DFT-r2SCAN gives Hf2TiCrC4 (space group C2/m) (remark: without LO-TO splitting) a top zone-centre optical mode of 710 cm⁻¹.

DFT-PBEsol gives rhombohedral CsLaIn2Br6 (space group R3, #146) a unit-cell edge length a of 8.178 angstrom and a cell length c of 21.23 angstrom.

TASK gives orthorhombic CaHOF (space group Pmn21, #31) a theoretical lowest direct band-gap energy E_dir of 8.212 eV.

HSE06+D3 predicts that Bi6Se4S2Te3 (space group P-1) has a unit-cell edge length a of 7.261 angstrom, a cell parameter along the b axis of 7.263 angstrom, a cell length c of 10.28 angstrom, a density of 7.338 g/cm3, an average nearest-neighbour interatomic distance of 2.857 angstrom and an average distance from Bi to its 6 nearest neighbors of 3.018 angstrom.

DFT-HSE06 predicts that the (0001) surface of Ni3In (space group P63/mmc) (10.4 Å film) has a theoretical E_g of 0.00 eV. Experiment gives bulk Ni3In (P63/mmc) a band gap of 0 eV (a metal, no gap).

DFT-HSE06 gives Al substituting for Sn (next to 1 Ge and 3 Sn) in trigonal Sn5Ge7 (space group P3, #143) (1 of 15 replaced) a ΔE_sub of 0.22 eV.

r2SCAN+rVV10 gives Mn substituting for Zn in monoclinic zinc molybdenum oxide (1 of 4 replaced) a total magnetic moment per cell of 5 μ_B and a maximum atom-resolved spin moment of 4.108 μ_B.

DFT-HSE06 predicts that the (010) surface of Sc2TiRu3Si3 (space group Amm2) (5.8 Å film) has a density of states N(E) averaged over approximately E_F ± 0.2 eV of 0.597 states/eV per atom.

DFT-HSE06 gives rhombohedral Cu4Zn3 (space group R-3, #148) a density of states N(E) averaged over approximately E_F ± 0.4 eV of 0.228 states/eV per atom.

r2SCAN+D3(BJ)-ATM predicts that a (001)-oriented monoclinic beryllium diphosphide surface (space group P21/c, #14) (10.3 Å thick film) has a theoretical lowest direct band-gap energy E_dir of 0.489 eV.

DFT-HSE06 predicts that Re substituting for W in wolframite-type magnesium wolframate (1 of 4 replaced) (remark: doubtful: two programs disagree under PBEsol) has a maximum atom-resolved spin moment of 0.477 μ_B.

PET-OMat-S (machine-learned potential) predicts that tetragonal Co3CuAl2 (space group P4mm, #99) has a Voigt–Reuss–Hill shear modulus of 78.95 GPa, a Hill-averaged Young's modulus of 203.5 GPa, an elastic constant C11 of 214.1 GPa, an elastic constant C12 of 129.0 GPa, an elastic constant C13 of 138.7 GPa and an elastic constant C33 of 202.2 GPa.

HSE12 predicts that tetragonal Zn2OS (space group I-42d, #122) has a theoretical lowest direct band-gap energy E_dir of 2.884 eV and a m_h* (harmonic average over directions) of 0.677 mₑ.

HISS gives tetragonal manganese mononitride (space group I4/mmm, #139) a maximum atom-resolved spin moment of 3.661 μ_B. In the lab, MnN (theta-MnN, tetragonally distorted NaCl type, I4/mmm) shows an ordered moment of 3.3 μB (for Mn, 300 K, neutron powder diffraction).

DFT-HSE06 predicts that monoclinic Cs3HSe2O8 (space group C2/m, #12) has an average distance from Cs to its 9 nearest neighbors of 3.268 angstrom.

DFT-HSE06 predicts that Sr2CaP4 (space group Fdd2) has a unit-cell edge length a of 14.21 angstrom, a cell parameter along the b axis of 17.36 angstrom, a cell length c of 5.654 angstrom, a density of 3.231 g/cm3, an average nearest-neighbour interatomic distance of 2.561 angstrom and a separation of the closest pair of atoms of 2.227 angstrom.